When TaNbW₂Se₆Te₂ [P3m1, no. 156] is calculated with rVV10, the theoretical band-gap energy is 0.0 eV.
When HfZr₄Se₅Te₅ [P3m1, no. 156] is calculated with HSE06, the theoretical band-gap energy is 0.0 eV.
We ran GAM on Cs₂InF₅ (cesium indium fluoride) [P4/mmm, no. 123] (+1.5% biaxial strain in the (001) plane, other dimensions held) and found that its strain-induced change in total energy is 0.732 meV atom⁻¹ and its mean in-plane stress σ_∥ (positive = tensile) is 0.495 GPa.
We ran r2SCAN on CsHg2GaTe4 [I222] (on the lattice of CsHg2InTe4) and found that its avg. NN distance r_NN is 2.834 Å and its average Ga-site bond length (4 nearest neighbors) is 2.656 Å.
We ran TM on GaAlSb2 [P3m1] and found that its conduction-band effective mass is 0.10 m₀.
We ran PET-OMat-S (machine-learned potential) on MoIrCo₆ intermetallic [P4/mmm, no. 123] and found that its cell volume per atom is 12 A^3/atom.
When a 2D sheet of PbI₂ (lead iodide) is calculated with PBEsol, the E_vac − E_VBM is 6.3 eV.
When CuMn₂NbO₆ (copper manganese niobium oxide) [R3, no. 146] is calculated with HSE12, the cell volume per atom is 11 A^3/atom.
We ran r2SCAN on ZrHf4Co [P4/mmm] (-2.4% uniaxial strain along [001]) and found that its length of lattice vector a is 3.198 Å, its lattice parameter c is 11.67 Å, its crystal density is 12.03 g/cm3, its avg. NN distance r_NN is 2.916 Å, its shortest Zr nearest-neighbour distance is 3.180 Å and its maximum first-shell Zr–neighbour separation r_max is 3.198 Å.
When ScB₆As₇ [R3, no. 146] is calculated with HSE06, the conduction-band effective mass is 0.62 m₀.
We ran N12 on CoNi3Pd2 [P3m1] and found that its electronic DOS in a window of about ±0.2 eV centered on the Fermi energy is 1.443 states/eV per atom, its spin polarization around the Fermi energy is -63.52 % and its largest atomic spin magnetic moment is 1.666 μ_B.
We ran PET-MAD-S 1.6 (machine-learned potential) on Sr2PtLi [R3m] and found that its cell volume per atom is 33 A^3/atom.
We ran evGW0@PBEsol on Rb₂CdGeSe₄ [I-4, no. 82] (I-4 order with 100% unlike pairs) and found that its theoretical band-gap energy is 2.6 eV.
We ran HSE06+D3(BJ) on 2H-VTe2 [P63/mmc] (on the lattice of TaTe2) and found that its electronic DOS in a window of about ±0.2 eV centered on the Fermi energy is 0.133 states/eV per atom, its spin polarization around the Fermi energy is 91.54 % and its largest atomic spin magnetic moment is 1.417 μ_B.
We ran HSE06 on NbV2Si [Ama2] (+1% biaxial strain in the (100) plane) and found that its theoretical band-gap energy is 0.0 eV.
We ran MACE-MPA-0+D3(BJ) (machine-learned potential) on In₂Ge₂O₇ [C2/m, no. 12] (at 9 GPa) and found that its cell volume per atom is 12 A^3/atom. As measured, In2Ge2O7 (C2/m) at ambient pressure has a volume of 12.73 Å³/atom (300 K, diffraction).